Simulation summary

When monoclinic AgCu3In4S8 (space group C2, monoclinic) is calculated with PBEsol, the volume per atom is 21.5 A^3/atom.
When bulk CdS (sphalerite, F-43m) is measured, the band gap is 2.42 eV (298 K). We ran HSE06 on the (110) facet of hawleyite (CdS) (t_film = 6.2 Å) and found that its calculated direct band gap is 2.807 eV.
We ran PBE on rhombohedral GeMg2O6Sn (space group R3, rhombohedral) and found that its shear sound speed (polycrystalline) is 4.056 km/s and its elastic-constant Debye temperature TD is 608.1 K.
We ran PBEsol on tetragonal CHf4P4 (space group I4/mmm, tetragonal) and found that its lattice parameter a is 4.555 angstrom, its cell length c is 20.22 angstrom, its calculated density is 6.729 g/cm3, its average nearest-neighbour interatomic distance is 2.426 angstrom and its minimum distance between any two atoms is 2.277 angstrom.
We ran PBE on a substitutional phosphorus impurity at the molybdenum site in tetragonal C2MoSi (space group P-4m2, tetragonal) (1 of 8 replaced) and found that its lattice parameter a is 3.136 angstrom, its cell length c is 4.728 angstrom, its mean dopant-site bond length (CN = 4) is 1.832 angstrom and its relative change in volume per atom is -2.047 %.
When rhombohedral AlCuTe2 (space group R-3m, rhombohedral) is calculated with PET-MAD-S 1.6 (machine-learned potential), the volume per atom is 22.7 A^3/atom.
We ran PBEsol on orthorhombic CdMgSTe (space group Pmm2, orthorhombic) and found that its volume per atom is 28.3 A^3/atom.
We ran PBEsol on monoclinic GeHfO4(010) surface (space group P2_1/m, monoclinic) (t_film = 3.9 Å) and found that its surface energy σ is 0.46 J m⁻².
When tetragonal CGeSi2 (space group P-4m2, tetragonal) is calculated with PBEsol, the volume per atom is 15.0 A^3/atom.
As measured, bulk GaP0.5As0.5 (alloy, F-43m) has a band gap of 2.05 eV. When the (110) surface of Ga2PAs (space group Pmc21) (3.4 Å film) is calculated with GLLB-SC, the calculated VBM–CBM gap is 3.21 eV.
When monoclinic Ag4AlGa3Se4Te4 (space group C2, monoclinic) is calculated with PBEsol, the calculated density is 5.752 g/cm3, the average nearest-neighbour interatomic distance is 2.530 angstrom, the lattice parameter a is 8.636 angstrom, the b lattice parameter is 11.56 angstrom, the cell length c is 8.644 angstrom and the lattice angle β of the conventional cell is 91.48 °.
We ran RPBE on a neutral indium-on-aluminum antisite defect (site 2 of 3) in rhombohedral Al3InO6 (space group R3, rhombohedral) (40-atom cell, μi = μi(pure element)) (remark: doubtful: it includes the strain energy of another functional's geometry) and found that its E_f is 5.03 eV.
We ran PBE on Lu2AlGaO6 (space group R3) and found that its volume per atom is 11.1 A^3/atom.
When a sheet of In6Se5S (space group Cm) (1 layer) is calculated with PBE0@PBE, the calculated VBM–CBM gap is 3.01 eV.
In experiments on NaBaP (P-62m), the volume is 28.37 Å³/atom (diffraction). When NaBaP (space group P-62m) is calculated with PW91, the volume per atom is 29.0 A^3/atom.
We ran rev-vdW-DF2 on a 2D form of trigonal B2CTe (space group P3m1, trigonal) (N = 2 layers) and found that its cleavage energy Ecl is 0.65 J m⁻².
In the lab, SSeSn (alloy, P-3m1) shows a band gap of 1.59 eV (nanostructure, diffuse reflectance). When monoclinic SSeSn (space group P2_1/m, monoclinic) is calculated with HSE06@PBE, the calculated VBM–CBM gap is 1.26 eV.
Measurements on Cu (Fm-3m) find a mean surface energy of 1.78 J/m². When Cu(110) surface (t_film = 10.1 Å) is calculated with PBE (remark: doubtful: it includes the strain energy of another functional's geometry), the surface energy σ is 1.49 J m⁻².
We ran r2SCAN on tetragonal CHfNTi (space group P4mm, tetragonal) and found that its formation enthalpy is -1.57 eV per atom.
When a substitutional silicon impurity at the nitrogen site (site 1 of 3) in trigonal Al2NP (space group P3m1, trigonal) (1 of 9 replaced) is calculated with LDA, the lattice parameter a is 3.470 angstrom, the cell length c is 17.50 angstrom, the mean dopant-site bond length (CN = 4) is 2.387 angstrom and the relative change in volume per atom is 3.507 %.
We ran PET-OMat-S (machine-learned potential) on a neutral arsenic vacancy (site 3 of 5) in monoclinic AlAs5In4 (space group Cm, monoclinic) (30-atom cell, μi = μi(pure element)) and found that its E_f is 2.09 eV.
As measured, OZn (P63mc) has a volume of 11.90 Å³/atom (298 K, diffraction). When B1 OZn is calculated with PET-OMat-S (machine-learned potential), the volume per atom is 10.2 A^3/atom.
When a 2D form of RhSn2Te6V is calculated with HSE06, the highest spin magnetic moment among all atomic sites is 2.009 μB.
We ran PBE on corundum-type In2O3(0001) surface (space group R-3c, rhombohedral) (t_film = 4.8 Å) (remark: doubtful: it includes the strain energy of another functional's geometry) and found that its surface energy σ is 1.17 J m⁻².
We ran r2SCAN+D3(BJ) on tetragonal AsF5 (space group I4/m, tetragonal) and found that its calculated VBM–CBM gap is 4.69 eV.
When trigonal Al2CS(11-20) surface (space group P3m1, trigonal) (t_film = 3.5 Å) is calculated with LDA, the IP is 5.49 eV.
We ran PBE+D3(BJ) on a neutral As vacancy (next to 3 Ga and 1 In) in InGa2AlAs4 (space group P3m1) (32-atom cell) (remark: doubtful) and found that its total magnetization of the cell is 0.294 μB and its highest spin magnetic moment among all atomic sites is 0.040 μB.
We ran PBE on rhombohedral GaMgO4Sc(11-20) surface (space group R3m, rhombohedral) (t_film = 5.0 Å) and found that its average nearest-neighbour interatomic distance is 1.943 angstrom, its geometric slab thickness excluding atomic radii is 3.673 angstrom and its minimum distance between any two atoms is 1.866 angstrom.
When cubic AlGa3Sb4 (space group P-43m, cubic) is calculated with PBE, the calculated HOMO-LUMO energy gap ΔEHL is 0.046 eV.
We ran WC on monoclinic Ge2N8Si3Sn (space group Pm, monoclinic) (remark: doubtful: it includes the strain energy of another functional's geometry) and found that its energy relative to the composition-weighted average of Sn3Si3N8 and Ge3Si3N8 in their Pm forms is 35.59 meV per atom.
When the (10-10) surface of LiIO3 (space group P63) (18.7 Å film) is calculated with PBEsol, the surface energy σ is 0.50 J m⁻².
We ran PBEsol on a sheet of InGa2Sb3Te9 and found that its average nearest-neighbour interatomic distance is 2.887 angstrom, its vertical height h between the lowest and highest atoms is 7.012 angstrom, its lattice parameter a is 7.188 angstrom, its average nearest-neighbor distance around In (CN = 6) is 2.984 angstrom and its average nearest-neighbor distance around Ga (CN = 6) is 2.871 angstrom.